First-principles data

## rubidium magnesium rhodium chloride RbMgRhCl$_{6}$ (P312)
PBEsol results
formation energy: -1.4 eV atom⁻¹

## ordered GaAs$_{0.25}$Sb$_{0.75}$ (I$\bar{4}$2m)
r2SCAN results
V/N: 27 Å³/atom

## Li2LuBiTe4 (P2/m)
rMS-RPBEl results
formation energy: -0.9 eV atom⁻¹

## Hf2TiSnC4 (P3m1)
PBEsol results
remark: doubtful: two programs disagree under PBEsol
m$_{h}$* (harmonic average over directions): 1.574 m0

## intermetallic Pd$_{2}$Ag$_{2}$Al (I4/mmm), strained +1.5% in shear between [100] and [001]
PBEsol results
remark: without LO-TO splitting
highest-frequency Γ mode without LO–TO splitting: 337 cm^-1

## intermetallic InCu (P6$_{3}$/mmc)
LDA results
lowest zone-center optical phonon frequency (negative if imaginary): 108.9 cm^-1

## SrPbTi2SnO8 (Cm)
PBEsol results
formation energy: -2.5 eV atom⁻¹

## ordered Mo$_{1.5}$W$_{1.5}$Pt (C2)
MACE-MPA-0 (machine-learned potential) results
VRH shear modulus G: 58.24 GPa
isotropic Young's modulus in the Voigt–Reuss–Hill (VRH) scheme: 161.5 GPa
Γ-point frequency of the computational cell's topmost phonon branch: 172.8 cm^-1
E$_{mix}$ (ref. Mo$_{3}$Pt and W$_{3}$Pt, both P2/m): -4.072 meV per atom
ν$_{H}$: 0.387
speed of sound (longitudinal, polycrystalline): 4.410 km/s

## CdZnSSe (Pmm2), +1.2% biaxial strain in the (001) plane
HSE06 results
calculated E$_{g}$^dir: 2.029 eV
experiment: Cd0.5Zn0.5S0.5Se0.5 (wurtzite, P63mc): band gap = 2.43 eV (film, 300 K, optical transmission)

## cadmium gallium bismuth sulfide CdGa$_{4}$Bi$_{4}$S (R3m)
HISS results
V/N: 30 Å³/atom

## intermetallic RuAl$_{3}$ (P$\bar{3}$m1)
PET-OMat-S (machine-learned potential) results
formation energy: -0.2 eV atom⁻¹

## intermetallic TiCu$_{2}$Al (P4mm)
r2SCAN results
ρ$_{ab}$ (phonon-limited, 300 K): 22.96 μΩ·cm
ρ$_{ph}$(300 K) along c: 18.83 μΩ·cm
electron-phonon mass enhancement parameter λ: 0.420
electron mean free path at 300 K: 6.024 nm